At the SevenNet-l3i5 (machine-learned potential) level, Pb2SnZr3O9 [P4/mmm, No. 123] (remark: without LO-TO splitting) shows a highest phonon wavenumber at q = 0 (without LO–TO splitting) of 724 cm⁻¹.
At the PET-OMat-S (machine-learned potential) level, MnCo6Pt [P4/mmm, No. 123] (remark: without LO-TO splitting) shows a highest phonon wavenumber at q = 0 (without LO–TO splitting) of 245 cm⁻¹.
According to PET-MAD-S 1.6 (machine-learned potential), gamma-TiCu [P4/nmm, No. 129] (pressurized to 1.5 GPa) (remark: without LO-TO splitting) has a highest phonon wavenumber at q = 0 (without LO–TO splitting) of 309 cm⁻¹.
According to r²SCAN, ScAl3C3 [P63/mmc] (+1% uniaxial strain along [0001], other dimensions held) (remark: without LO-TO splitting) has a highest phonon wavenumber at q = 0 (without LO–TO splitting) of 806 cm⁻¹.
According to GGA-PBEsol, SnSi5C6 [P3m1, No. 156] (remark: without LO-TO splitting) has a highest phonon wavenumber at q = 0 (without LO–TO splitting) of 934 cm⁻¹.
At the PET-MAD-S 1.6 (machine-learned potential) level, La2ZrN2S2 [P-6m2] (remark: without LO-TO splitting) shows a highest phonon wavenumber at q = 0 (without LO–TO splitting) of 486 cm⁻¹.
According to Stillinger-Weber (force field), ordered HgS0.2Te0.8 [R3m, No. 160] (remark: without LO-TO splitting) has a highest phonon wavenumber at q = 0 (without LO–TO splitting) of 312 cm⁻¹.
At the PET-OMat-S (machine-learned potential) level, PdCo7Si4 [Pmm2] (remark: without LO-TO splitting) shows a highest phonon wavenumber at q = 0 (without LO–TO splitting) of 439 cm⁻¹.
According to MACE-MPA-0 (machine-learned potential), PtCoSi [F-43m, No. 216] (remark: without LO-TO splitting) has a highest phonon wavenumber at q = 0 (without LO–TO splitting) of 235 cm⁻¹.
According to PET-OMAD-S (machine-learned potential), ordered Zr0.25Ti0.75Si [Pm, No. 6] (remark: without LO-TO splitting) has a highest phonon wavenumber at q = 0 (without LO–TO splitting) of 444 cm⁻¹.
At the GGA-PBE level, GeSiC2 [P-4m2] (remark: without LO-TO splitting) shows a highest phonon wavenumber at q = 0 (without LO–TO splitting) of 761 cm⁻¹.
At the SevenNet-l3i5+D3(BJ) (machine-learned potential) level, rock salt ZnO [Fm-3m, No. 225] (remark: without LO-TO splitting) shows a highest phonon wavenumber at q = 0 (without LO–TO splitting) of 220 cm⁻¹. As measured, ZnO (P63mc) has a highest zone-centre phonon of 552 cm⁻¹ (the silent B1 mode, at 10 K, by inelastic neutron scattering, on a single crystal).
At the SevenNet-l3i5 (machine-learned potential) level, Cs3NbO8 [I-42m] (remark: without LO-TO splitting) shows a highest phonon wavenumber at q = 0 (without LO–TO splitting) of 928 cm⁻¹. In experiments on it, the highest zone-centre phonon is 835 cm⁻¹ (powder, room-temperature Raman).
At the GGA-PBE level, WSiAs [P4/nmm, No. 129] (remark: without LO-TO splitting) shows a highest phonon wavenumber at q = 0 (without LO–TO splitting) of 433 cm⁻¹.
According to GGA-PBEsol, 3R delafossite YCuO2 (uniaxially strained by +1% along [0001]) (remark: without LO-TO splitting) has a highest phonon wavenumber at q = 0 (without LO–TO splitting) of 664 cm⁻¹.
At the r²SCAN level, MgBr2 [P42/mnm] (remark: without LO-TO splitting) shows a highest phonon wavenumber at q = 0 (without LO–TO splitting) of 278 cm⁻¹.